According to r²SCAN, theta-tantalum nitride (space group P-6m2, No. 187) (+1% equibiaxial strain in (0001)) has an average volume per atom of 11 Å^3/atom. Experiment gives unstrained TaN (P-6m2) a volume of 10.78 Å³/atom (diffraction). According to PET-MAD-S 1.6 (machine-learned potential), silica (SiO2) (space group P6422, No. 181) (+0.8% equibiaxial strain in (0001)) has a lowest zone-center optical phonon frequency (negative if imaginary) of -67.16 cm^-1. At the GGA-PBE level, barium tantalum titanium oxide (Ba3TaTi2O9) (space group P4/mmm, No. 123) shows an average volume per atom of 14 Å^3/atom. At the HSE06@PBE level, In4Ga4S3Se5 (space group P3m1, No. 156) ([1-100], [0001] shear strain component = +2.25%) shows a calculated minimum vertical band gap of 1.229 eV. At the PET-MAD-S 1.6 (machine-learned potential) level, GeSi5 (space group I-4m2, No. 119) (-1% equibiaxial strain in (110)) shows a lowest zone-center optical phonon frequency (negative if imaginary) of 121.1 cm^-1. At the GGA-PBEsol level, ordered Hf0.25Zr0.75O2 (space group P-4m2, No. 115) (+3% equibiaxial strain in (001)) (remark: doubtful) shows an orientationally averaged effective hole mass (harmonic average) of 1.299 m_e. According to PET-OMAD-S (machine-learned potential), ordered Na0.5Li0.5C (space group Imm2, No. 44) (+2% equibiaxial strain in (010)) (remark: without LO-TO splitting) has a highest Γ-point phonon frequency of 1870 cm^-1. At the HSE level, Na2LiS3 (space group Amm2) (-2% biaxial strain in the (001) plane) shows a calculated minimum vertical band gap of 2.790 eV. At the GGA-PBEsol level, palladium iridium germanide (PdIrGe) (space group P63/mmc, No. 194) shows a cell parameter a of 4.228 Å, a lattice constant c of 5.543 Å, a theoretical density of 14.37 g cm⁻³ and a ⟨dNN⟩ of 2.551 Å. According to GGA-PBEsol, ordered Sn1.5Ge0.5C (space group P3m1, No. 156) (under 12 GPa pressure) has an average DOS within approximately ±0.4 eV of the Fermi level of 0.172 states/eV per atom. According to GGA-PBE, SrCaC2O6 (space group Pmc21, No. 26) (+2.25% equibiaxial strain in (001)) has a strain energy of 3.761 meV per atom and a mean biaxial stress (tension positive) of 2.270 GPa. At the PET-OMat-S (machine-learned potential) level, manganese cobalt gold phosphide (Mn2CoAuP2) (space group Pmn21, No. 31) shows an average volume per atom of 13 Å^3/atom.